Calculated properties

* trigonal InGa2Sb2As (P3m1, trigonal): PBE N(E) within ~0.2 eV of EF 0.070 states/eV per atom
* chalcopyrite CuInS2: WC (remark: doubtful: the gap is so narrow that the bands may be crossed or inverted) theoretical bandgap 0.1 eV; vs lab value: band gap = 1.55 eV (chalcopyrite, direct)
* rhombohedral CdZn3S3Se (R3m, rhombohedral): WC formation energy from the elements -0.8 eV atom⁻¹
* GaSb, (100)-cut slab, about 11 Å thick, with Bi for the outermost Sb: vdW-DF-cx N(E) within ~0.2 eV of EF 0.334 states/eV per atom
* cubic LiIn (Pm-3m, cubic): PET-MAD-S 1.6 (machine-learned potential) V/N 19 Å³/atom; vs lab value: LiIn (Fd-3m): volume = 19.53 Å³/atom (diffraction)
* hexagonal SrCaO2 (P-6m2, hexagonal), (11-20) slab, 6.8 Å film: PBEsol electron affinity (EA) 1.1 eV
* monoclinic Ge4N4OS (Cm, monoclinic), neutral missing nitrogen atom (v_N) (site 2 of 2), 30-atom cell, from the pure elements: PET-OMat-S (machine-learned potential) E_form 2.4 eV
* trigonal Pt2SSe3 (P3m1, trigonal), antimony replacing selenium (Sb_Se) (site 1 of 3), 1 in 12: MACE-MPA-0 (machine-learned potential) (remark: doubtful: it includes the strain energy of another functional's geometry) substitution energy E_sub 0.2 eV
* RuCo2, (100)-cut slab, about 9 Å thick ({10-12} on the underlying hexagonal axes): PBEsol E_vac − EF 4.6 eV
* MnFeSe2 (P-4m2), sheet, 2 layers: PBE (remark: doubtful) E_vac − EF 4.4 eV
* alpha-cristobalite-like CO2, (001) slab, 4.2 Å film: MACE-MPA-0 (machine-learned potential) specific surface energy -0.6 J/m2
* cubic PbTe (Fm-3m, cubic), (110) slab, 13.5 Å film: RPBE electron affinity (EA) 3.5 eV; vs lab value: PbTe (Fm-3m): electron affinity = 4.6 eV (photoemission)
* β-HgS (F-43m), (110) surface, 10.4 Å film: PBEsol theoretical bandgap 0.5 eV; vs lab value: HgS (F-43m): optical gap = 0.54 eV (film, absorption edge from transmission and reflection)
* GeBiSbSe4 (R3m), sheet, 2 layers: LDA (remark: doubtful) E_vac − EF 5.8 eV
* galena (PbS) (Fm-3m), (001) surface, 9.0 Å film: PBE (remark: doubtful: it includes the strain energy of another functional's geometry) specific surface energy 0.2 J/m2
* rhombohedral Al2TeSe (R3m, rhombohedral), 2D form, 2 layers: r2SCAN+rVV10 theoretical bandgap 1.6 eV
* tetragonal Ba2ZrSnO6 (P4/mmm, tetragonal), indium replacing zirconium (In_Zr), 1 in 4: PBE (remark: doubtful) net μ_spin per cell 0.472 Bohr magnetons, highest spin moment of any atom 0.025 Bohr magnetons
* monoclinic Sn4HfGe3N8 (Pm, monoclinic): optB88-vdW formation energy from the elements -0.2 eV atom⁻¹
* orthorhombic MgZnGeO4 (Imma, orthorhombic): PBE V/N 11 Å³/atom
* MgO (Fm-3m), Al substituting for Mg, 1 in 27: mBJ theoretical maximum bandgap in the neighbourhood of the Fermi energy 6.516 eV, theoretical occupied-unoccupied gap 0.000 eV; vs lab value: undoped MgO (Fm-3m): band gap = 7.6 eV
* monoclinic In4Al4As3Sb5 (Cm, monoclinic), neutral arsenic-on-aluminum antisite defect (As_Al) (next to 4 Sb), 48-atom cell: PBEsol (remark: doubtful) net μ_spin per cell 0.264 Bohr magnetons, highest spin moment of any atom 0.018 Bohr magnetons
* trigonal Ta6CN2 (P312, trigonal): MACE-MPA-0 (machine-learned potential) G_Hill 109.7 GPa, polycrystalline Young's modulus (Hill) 292.8 GPa, maximum zone-centre phonon frequency ω_max of the modelled cell 633.0 cm-1, mixing energy relative to Ta2N and Ta2C in the P-31m structure 13.96 meV per atom
* cubic Ga3BAs4 (P-43m, cubic), neutral hydrogen at an interstitial site (H_i), 32-atom cell, from the pure elements: SevenNet-0 (machine-learned potential) E_form 0.4 eV
* orthorhombic Nb2AsP (Imm2, orthorhombic): PET-OMat-S (machine-learned potential) (remark: without LO-TO splitting) highest phonon wavenumber at q = 0 (without LO–TO splitting) 358 cm-1